Simulation summary

compound	space group	case	functional	volume [Å³/atom]	expt.
YSc<sub>3</sub>AlN<sub>5</sub>	#8	(010) plane strained biaxially by +0.5%	DFT-PBEsol	11	-
GeZrO<sub>4</sub>	#65	-	MACE-MPA-0 (machine-learned potential)	12	GeZrO4 (I41/a): volume = 10.41 Å³/atom (diffraction)
CuBaF<sub>3</sub>	#221	-	DFT-PBE	16	-
CsPbSnI<sub>5</sub>	#69	+0.5% uniaxial deformation along [010]	DFT-PBE	45	-
BaSrZrHfO6	Pmmm	at 10 GPa	DFT (LDA)	13	-
SnZnO2	P3m1	-	DFT-PBEsol	15	-
CdSb	#61	-	PBE+D3	29	volume = 28.46 Å³/atom (diffraction)
Ta<sub>2</sub>NbVO<sub>10</sub>	#6	-	DFT-r2SCAN	13	-
Au<sub>4</sub>Zn	#166	-	MACE-MPA-0 (machine-learned potential)	18	-
MoWO<sub>6</sub>	#123	(001) plane strained biaxially by +0.5%	DFT (LDA)	14	-
CuBiO<sub>2</sub>	#71	-	PET-MAD-S 1.6 (machine-learned potential)	16	-
MgZnSe2	P3m1	-	AM05	25	-
Na<sub>3</sub>ScAs<sub>2</sub>	#65	at a pressure of 8 GPa	DFT-PBEsol	24	-
AuIn<sub>8</sub>Sb	#21	-	DFT-PBEsol	26	-
CdGeAs<sub>2</sub>	#38	(001) plane strained biaxially by +1%	SevenNet-0 (machine-learned potential)	27	-
Cu	-	-	SevenNet-0 (machine-learned potential)	12	volume = 11.49 Å³/atom (180 K, diffraction)
YCd<sub>2</sub>InO<sub>5</sub>	#194	-	DFT-PBEsol	15	-
In4PSb3	P3m1	-1.6% biaxial strain in the (0001) plane	PET-OMAD-S (machine-learned potential)	31	-
AlB2-type ScB<sub>2</sub>	#191	-	CHGNet 0.3.0 (machine-learned potential)	10	volume = 10.08 Å³/atom (diffraction)
ScGa<sub>2</sub>AlO<sub>6</sub>	#148	R-3 chemical order, 100% hetero-pairs	DFT-PBE	10	-
sinoite (Si<sub>2</sub>N<sub>2</sub>O)	-	-	SevenNet-0+D3(BJ) (machine-learned potential)	12	volume = 11.70 Å³/atom (diffraction)
CdP2	I4122	-	DFT-PBE	23	CdP2 (Pna21): volume = 23.07 Å³/atom (diffraction)
PtNiCu2Al4	Pmmm	-	PET-OMat-S (machine-learned potential)	13	-
AsSb3	Cm	-1% biaxial strain in the (100) plane	DFT (LDA)	27	-
hexagonal SmFe9Zn2	P6_3/mmc	-	DFT-PBE	14	-
Y6ScAlN8	C2/m	-3% uniaxial strain along [001]	SevenNet-0 (machine-learned potential)	13	-
LiMg2	P-62m	-	DFT (LDA)	20	-
cubic SrRuO<sub>3</sub>	-	-	DFT-PBEsol	12	SrRuO3 (Pnma): volume = 12.08 Å³/atom (diffraction)
NaO	#189	-	DFT-PBEsol	12	volume = 12.48 Å³/atom (diffraction)
BaSrTi<sub>2</sub>O<sub>6</sub>	#8	(001) plane strained biaxially by +1.5%	DFT-PBE	13	-
MgMn<sub>6</sub>Sn<sub>6</sub>	#191	(0001) plane strained biaxially by +2%	MACE-MPA-0 (machine-learned potential)	19	-
trigonal Te	P3121	-	PBE+D3(BJ)	32	volume = 34.00 Å³/atom (diffraction)